When cesium chromium triiodide (P63/mmc, no. 194) is calculated with DFT (PBEsol), the volume is 36.9 Å³ per atom.
When CaPbTe2 (P4/mmm, no. 123) is calculated with revPBE, the electron effective mass is 0.14 electron masses.
When SRO (I4/mcm, no. 140) ([001] axis strained uniaxially by +2%) is calculated with DFT (PBE), the density of states within about 0.2 eV of the Fermi level is 0.435 states/eV per atom, the spin polarisation near the Fermi level is -33.91 %, the largest spin moment on one atom is 1.335 μB, the energy relative to the unstrained cell is 3.216 meV/atom and the uniaxial stress, positive in tension is 3.880 GPa. In experiments on unstrained SrRuO3 (Pnma), the ordered moment is 1.4 μB (for Ru, neutron powder diffraction).
When niobium diarsenide (I4/mmm, no. 139) is calculated with vdW-DF-C09 (remark: doubtful), the mean Fermi velocity is 8.018 10⁵ m/s.
When HfZr3O8 (P-4m2, no. 115) ((110) in-plane biaxial strain of +1.6%) is calculated with DFT (PBEsol), the computed smallest direct gap is 4.081 eV.
We ran DFT (PBEsol) on MgNbC2 (P4/mmm) and found that its density of states within about 0.2 eV of the Fermi level is 0.478 states/eV per atom and its mean Fermi velocity is 4.679 10⁵ m/s.
We ran MACE-MPA-0 (machine-learned potential) on WTeO6 (P4/mmm, no. 123) and found that its elastic constant C44 is 65.54 GPa, its Poisson's ratio (Hill average) is 0.228, its longitudinal speed of sound in a polycrystal is 7.275 km/s, its transverse speed of sound in a polycrystal is 4.319 km/s and its elastic Debye temperature is 588.0 K.
When YLuTa2O8 (C2) (+2% uniaxial strain along [010]) is calculated with MACE-MPA-0 (machine-learned potential), the volume is 12.5 Å³ per atom.
We ran DFT (PBEsol) on AlBN2 (P-4m2, no. 115) ((100) in-plane biaxial strain of +1%) and found that its computed smallest direct gap is 2.866 eV.
When CuAu-ordered InGaSb2 ([110] axis strained uniaxially by -2%) is calculated with SCAN, the energy relative to the unstrained cell is 1.898 meV/atom and the uniaxial stress, positive in tension is -0.984 GPa.
When ReO3-type tungsten(VI) oxide ((111) in-plane biaxial strain of +1.6%) is calculated with DFT (PBEsol), the volume is 14.0 Å³ per atom. In the lab, unstrained WO3 (P21/c) shows a volume of 13.22 Å³/atom (diffraction).
When PbZnSSe (Pmm2, no. 25) is calculated with PET-OMat-S (machine-learned potential), the volume is 26.8 Å³ per atom.
When MgGaAlSe4 (I-4, no. 82) is calculated with PBEsol+D3, the formation energy is -0.87 eV per atom.
We ran DFT-LDA on TaRuRhCo (Pmmm, no. 47) and found that its density of states within about 0.2 eV of the Fermi level is 0.967 states/eV per atom and its mean Fermi velocity is 3.680 10⁵ m/s.
When InGaN2 (P-4m2, no. 115) ((001) in-plane biaxial strain of -2%) is calculated with GW (G₀W₀@PBE), the computed band gap is 0.72 eV. When In0.5Ga0.5N (alloy, wurtzite, P63mc) is measured, the band gap is 1.75 eV (film, 295 K, optical absorption).
When CdCl2-type nickel(II) chloride ((0001) in-plane biaxial strain of +1%) is calculated with rev-vdW-DF2, the lowest optical phonon at the zone centre (negative if imaginary) is 166.4 cm⁻¹.
We ran DFT (PBEsol) on Ni3Au3Sn2 (R-3m, no. 166) ((11-20) in-plane biaxial strain of +1.5%) and found that its density of states within about 0.2 eV of the Fermi level is 0.462 states/eV per atom, its energy relative to the unstrained cell is 1.312 meV/atom and its mean in-plane stress, positive in tension is 0.807 GPa.
We ran SCAN on Zr2MoN3 (Immm) (at 12 GPa) and found that its density of states within about 0.2 eV of the Fermi level is 0.367 states/eV per atom.
We ran SevenNet-l3i5 (machine-learned potential) on PrPtGa3 (I-4m2, no. 119) and found that its volume is 19.6 Å³ per atom.
We ran PBE0 on titanium dioxide(B) and found that its computed smallest direct gap is 5.215 eV. Measurements on TiO2 (anatase, I41/amd) find a smallest direct gap of 3.98 eV (experiment quoted from earlier work).
When NbWO4 (P-6m2, no. 187) ((0001) in-plane biaxial strain of +1.5%) is calculated with PBE+D3(BJ) (remark: doubtful), the energy relative to the unstrained cell is 9.857 meV/atom.
When Na2CdPb (F-43m) is calculated with r2SCAN meta-GGA, the density is 6.075 g/cm³, the mean distance to the nearest neighbour is 3.190 Å, the lattice constant a is 7.366 Å and the mean distance from the Na site to its 8 nearest neighbours is 3.190 Å. Experiment gives it a = 7.39 Å (diffraction).
We ran rev-vdW-DF2 on WZrSe3Te (P3m1, no. 156) and found that its density of states within about 0.2 eV of the Fermi level is 0.352 states/eV per atom.
We ran PET-OMat-S (machine-learned potential) on aluminum antimonide (Cmcm, no. 63) and found that its lowest optical phonon at the zone centre (negative if imaginary) is 43.59 cm⁻¹.
When WMoS4 (Pm, no. 6) is calculated with DFT-LDA (remark: doubtful), the electron effective mass is 0.55 electron masses.
When Sn2Si3 (C2/m) is calculated with HSE06@PBE, the computed smallest direct gap is 0.814 eV.
We ran DFT (PBEsol) on VCoSi4 (R-3m, no. 166) and found that its density of states within about 0.2 eV of the Fermi level is 0.451 states/eV per atom.
We ran DFT (PBE) on Ca2Hg2CS (P-6, no. 174) and found that its density of states within about 0.4 eV of the Fermi level is 0.304 states/eV per atom.
When In2GaAs2Sb (Cm, no. 8) is calculated with r2SCAN meta-GGA, the volume is 28.6 Å³ per atom.
We ran r2SCAN meta-GGA on cubic perovskite potassium tin iodide (at a pressure of 8 GPa) and found that its lattice constant a is 5.694 Å, its density is 4.844 g/cm³, its mean distance to the nearest neighbour is 3.083 Å, its shortest distance from I to its first shell of neighbours is 2.847 Å, its longest distance from I to its first shell of neighbours is 2.847 Å and its change in volume is -23.18 %.
When a two-dimensional (2D) nanosheet of CdZnCl4 (isotropic in-plane strain of +2%) is calculated with DFT (PBE) (remark: without LO-TO splitting), the highest zone-center phonon is 234 cm⁻¹.
We ran optB88-vdW on tungsten trisulfide (P-421m, no. 113) (remark: doubtful: it includes the strain energy of another functional's geometry) and found that its formation energy is -0.34 eV per atom.